[PBE0@PBE] AlPO4 (I-4), -1% biaxial strain in the (001) plane: theoretical widest gap near the Fermi level = 8.407 eV, theoretical gap between filled and empty levels = 8.407 eV; vs expt.: unstrained AlPO4 (phase not stated): optical gap 8.1 eV
[DFT-PBEsol] SiC7 (P-42m), -1% biaxial strain in the (001) plane: theoretical widest gap near the Fermi level = 2.470 eV, theoretical gap between filled and empty levels = 2.470 eV
[DFT-PBE] zinc-blende BP, neutral P antisite on the B site, cell size N_atoms = 54: theoretical widest gap near the Fermi level = 0.872 eV, theoretical gap between filled and empty levels = 0.000 eV; vs expt.: undoped BP (adamantine, F-43m): band gap 2.0 eV (300 K)
[DFT-PBEsol] ordered Mo0.5W0.5O3 (P4mm), neutral vacant O site (next to 1 Mo), cell size N_atoms = 32: theoretical widest gap near the Fermi level = 0.285 eV, theoretical gap between filled and empty levels = 0.000 eV
[mBJ] MgZnO2 (P3m1), neutral Mg interstitial, 36-atom cell: theoretical widest gap near the Fermi level = 1.856 eV, theoretical gap between filled and empty levels = 1.856 eV; vs expt.: Mg0.5Zn0.5O (alloy): band gap 4.5 eV (film, metastable solid solution)
[DFT-HSE06] ordered Sn0.5Ge0.5O2 (P2/c), N on the O site (next to 1 Ge and 2 Sn), 1/16 substitution: theoretical widest gap near the Fermi level = 3.265 eV, theoretical gap between filled and empty levels = 3.265 eV, net spin moment of the cell = 1 μB, largest spin moment on one atom = 0.666 μB
[DFT (LDA)] ordered Ge0.25Si0.75O2 (Cmmm), neutral vacant O site (site 2 of 3), cell size N_atoms = 24: theoretical widest gap near the Fermi level = 2.980 eV, theoretical gap between filled and empty levels = 2.980 eV
[WC] ordered MoSe1.5Te0.5 (P3m1), Sb on the Te site, 1/4 substitution: theoretical widest gap near the Fermi level = 0.502 eV, theoretical gap between filled and empty levels = 0.000 eV; vs expt.: MoSe1.5Te0.5 (alloy, P63/mmc): optical gap 1.42 eV (1 layer, photoluminescence peak)